Calculated properties

Task: estimate the MACE-MPA-0 (machine-learned potential) result for Ti2CuAl [P4/mmm].
Answer: lowest q = 0 optical phonon frequency ν_opt (minus sign if imaginary) 151.5 cm-1

Task: estimate the GFN1-xTB (tight binding) result for GaP [P-6m2, #187].
Answer: bulk modulus 74 GPa
When GaP (F-43m) is measured, the bulk modulus is 88.7 GPa.

Task: estimate the PET-OMat-S (machine-learned potential) result for ScBiAl2O6 [R3].
Answer: average volume per atom 10.7 Å3/atom

Task: estimate the PET-OMat-S (machine-learned potential) result for MoWO5 [I4mm, #107].
Answer: lowest q = 0 optical phonon frequency ν_opt (minus sign if imaginary) -56.93 cm-1